NiB (P6_3/mmc, no. 194) | r²SCAN | formation energy: -0.10 eV per atom; vs lab value: NiB (orthorhombic, Cmcm): formation enthalpy -0.24 eV/atom (298 K)
Si3N4 (Cmc2_1, no. 36) | r²SCAN | density: 2.96 g/cm³ | energy above competing phases: 423 meV/atom | cohesive energy: 5.60 eV/atom; vs lab value: Si3N4 (hexagonal): cohesive energy 5.93 eV per atom (atomization energy from thermochemical data at 298 K); Si3N4 (β, P63/m): density 3.2 g/cm³ (whisker)
Fe2OBr (P4/mmm, no. 123) | r²SCAN+rVV10 | density: 5.44 g/cm³ | energy above competing phases: 392 meV/atom | cohesive energy: 4.15 eV/atom | states at Fermi level: 0.24 per eV per atom
vacancy-ordered double perovskite Rb2ZrCl6 (Fm-3m) | r²SCAN | energy above competing phases: -124 meV/atom
alpha-Gd2S3 | r²SCAN | density: 6.13 g/cm³ | energy above competing phases: -36 meV/atom | cohesive energy: 5.73 eV/atom; vs lab value: density 6.19 g/cm³ (orthorhombic)
vacancy-ordered double perovskite PtRb2Br6, gap: HSE06, wavelength: 589, thickness: 500 | r²SCAN+rVV10 with independent particles and HSE06's gap, where absorption reaches 1 per μm (remark: 0.65 eV above the gap) | photon energy at which absorption reaches 1 per μm: 2.73 eV
VSiB (Cmcm, no. 63) | PBE | Young's modulus: 439 GPa
Hg5KBr11 (C2/m, no. 12) | r²SCAN+D3 | density: 5.90 g/cm³ | energy above competing phases: 3 meV/atom
Ta2HfCaO8 (P2, no. 3) | r²SCAN | density: 7.93 g/cm³ | energy above competing phases: 35 meV/atom | cohesive energy: 7.31 eV/atom
CoCr2O5 (C2/c) | PBE | largest atomic moment: 1.94 μB | magnetisation: 0.76 T | size of the spin polarisation at Fermi level: 100 % | lead of parallel spins over the best other order: 25 meV per magnetic atom
Bi3Ba4 (I-43d, no. 220) | HSE06 | calculated band gap: 0.00 eV
Ni16Ti6Si7 (Fm-3m, no. 225), interstitial H | r²SCAN | binding energy of one added H atom: 0.79 eV | volume that one added H atom takes up: 0.1 Å³ | change of the cell's net moment with one H atom added: 0.00 μB
Al2OsThP (I4mm, no. 107) | r²SCAN | bulk modulus: 109 GPa
Ca5Sb3 (P6_3/mcm, no. 193) | r²SCAN+rVV10 | density: 3.85 g/cm³ | energy above competing phases: 9 meV/atom | cohesive energy: 3.62 eV/atom | states at Fermi level: 0.09 per eV per atom
Al3Ni5 (Cmmm, no. 65) | r²SCAN | bulk modulus: 188 GPa
K2AgVSe4 (Fddd) | PBE | volume: 30.2 Å³ per atom; vs lab value: volume 28.67 Å³/atom (diffraction)
TaSnLuO6 (P2_1/c, no. 14) | r²SCAN | magnetic moment: 0.00 μB per atom
Co3La2Ge5 (Ibam, no. 72) | PBE | density: 7.67 g/cm³ | energy above competing phases: 12 meV/atom | cohesive energy: 4.80 eV/atom | states at Fermi level: 0.63 per eV per atom
antifluorite Li2S (Fm-3m, no. 225) | HSE06 | magnetic moment: 0.00 μB per atom
Sn4Rh (R-3m, no. 166) | r²SCAN | volume: 24.4 Å³ per atom
NbFeCl6 (P-1, no. 2) | r²SCAN+U | formation energy: -1.34 eV per atom
CaLaFeO4 (I4mm) | r²SCAN+U | largest atomic moment: 3.84 μB | magnetisation: 0.00 T | lead of parallel spins over the best other order: -239 meV per magnetic atom
CaAl2Si2-type Cd2BaAs2 | r²SCAN+rVV10 | shear modulus: 30 GPa | Young's modulus: 77 GPa
NiLi3O4 (P4_12_12, no. 92), (001)-oriented surface | learned potential, on a structure that it relaxed and DFT didn't | adsorption energy of H by a learned potential, on a structure that it relaxed and DFT didn't: -2.71 eV